Q: What does DFT-LDA give for HfOHCl (space group Pmm2) (remark: doubtful: it includes the strain energy of another functional's geometry)?
A: The formation energy is -1.43 eV per atom.

Task: estimate the DFT (PBE) result for K2FeCoSe4 (space group #5) (+2.4% biaxial strain in (001), no Poisson relaxation).
Answer: density of states within about 0.2 eV of the Fermi level 0.495 states/eV per atom, spin polarisation near the Fermi level 83.38 %, largest spin moment on one atom 2.804 μB, energy relative to the unstrained cell 2.952 meV/atom and mean in-plane stress, positive in tension 0.727 GPa

Task: estimate the DFT-LDA result for Pd2GeSi (space group P4/mmm).
Answer: density of states within about 0.2 eV of the Fermi level 0.438 states/eV per atom and mean Fermi velocity 7.564 10⁵ m/s

Task: estimate the DFT-LDA result for SnF2Br2 (space group #65) (remark: doubtful).
Answer: hole mass (harmonic mean over directions) 1.711 m_e

In the lab, P (Cmce) shows a volume of 19.03 Å³/atom (293 K, diffraction).
Task: estimate the optB88-vdW result for P (space group #64).
Answer: volume 20.1 Å³ per atom

Task: estimate the HSE06@PBE result for Si2GeO6 (space group #5) (biaxially strained by +0.75% in the (001) plane).
Answer: calculated band gap 6.46 eV

As measured, AlAs (F-43m) has a shear modulus of 42.4 GPa and a Young's modulus of 116 GPa.
Task: estimate the PW91 result for wurtzite AlAs.
Answer: shear modulus (Hill average) 39.04 GPa, Young's modulus (Hill average) 98.22 GPa, elastic constant C11 125.1 GPa, elastic constant C12 45.17 GPa and elastic constant C13 31.41 GPa

Task: estimate the DFT (PBE) result for beta-Li2SO4 (space group #14) (-3% [010] uniaxial strain, lateral dimensions fixed).
Answer: mean distance to the nearest neighbour 1.613 Å, shortest distance from O to its first shell of neighbours 1.487 Å and longest distance from O to its first shell of neighbours 1.492 Å

Task: estimate the DFT (PBEsol) result for 2H-ZnS (uniaxial [0001] strain of +1%).
Answer: energy relative to the unstrained cell 0.545 meV/atom and uniaxial stress, positive in tension 1.245 GPa

Q: What does PW91 give for a two-dimensional crystal of ZrSSe (using the PtSSe cell parameters)?
A: The calculated band gap is 0.36 eV.

Task: estimate the HSE06@PBE result for a two-dimensional crystal of ordered InSe0.5S0.5 (uniaxial Δa/a0 = +4.8%, with a the shortest lattice vector).
Answer: calculated smallest direct gap 2.007 eV

Experiment gives DyTaO4 (P2/c) a = 5.14 Å (on the paper's own axes).
Q: What does DFT (PBEsol) give for DyTaO4 (space group #13) (biaxially strained by +1% in the (010) plane)?
A: The lattice constant a is 5.171 Å, the lattice constant b is 5.382 Å, the lattice constant c is 5.355 Å, the density is 9.148 g/cm³, the mean distance to the nearest neighbour is 1.989 Å and the shortest distance from Dy to its first shell of neighbours is 2.307 Å.

Task: estimate the PBE+U result for Mn2W2O7 (space group C2/m).
Answer: volume 13.9 Å³ per atom

Task: estimate the DFT (PBE) result for LaIr2 (space group Fd-3m) (+1.2% uniaxial strain along [110]) (remark: doubtful).
Answer: density of states within about 0.2 eV of the Fermi level 0.561 states/eV per atom

Task: estimate the DFT (PBEsol) result for VW2CN2 (space group P3m1).
Answer: volume 9.7 Å³ per atom

Experimentally, FeCl2 (R-3m) has a volume of 21.91 Å³/atom (diffraction).
Q: What does rev-vdW-DF2 give for FeCl2 (space group #166)?
A: The volume is 20.3 Å³ per atom.

Task: estimate the PET-OMat-S (machine-learned potential) result for ZnB4Ge (space group #47) (external pressure of 9 GPa).
Answer: volume 9.2 Å³ per atom

Q: What does PBE+D3(BJ) give for W3MoSe2Te6 (space group #6)?
A: The formation energy is -0.22 eV per atom.

Measurements on unstrained CuInSe2 (I-42d) find a volume of 24.24 Å³/atom (diffraction).
Task: estimate the SevenNet-l3i5 (machine-learned potential) result for CuInSe2 (space group #31) (biaxially strained by -1% in the (010) plane).
Answer: volume 25.3 Å³ per atom

Q: What does PBE0 give for In3P2Sb (space group #119) (external pressure of 1.5 GPa)?
A: The calculated band gap is 1.32 eV.

Task: estimate the PET-OMat-S (machine-learned potential) result for ordered InP0.25Sb0.75 (space group #156).
Answer: bulk modulus 40 GPa

Task: estimate the PET-OMAD-S (machine-learned potential) result for Si (space group #63) (remark: doubtful: it includes the strain energy of another functional's geometry).
Answer: energy relative to the Pm-3m structure -8.76 meV/atom

Q: What does DFT (PBE) give for cubic SrTiO3 (uniaxial [001] strain of -1%)?
A: The energy relative to the unstrained cell is 1.142 meV/atom and the uniaxial stress, positive in tension is -2.827 GPa.

Q: What does DFT-LDA give for Co3Ir (space group P4/mmm) (on the lattice of Co3Cu)?
A: The magnetic moment is 1.00 μB per atom.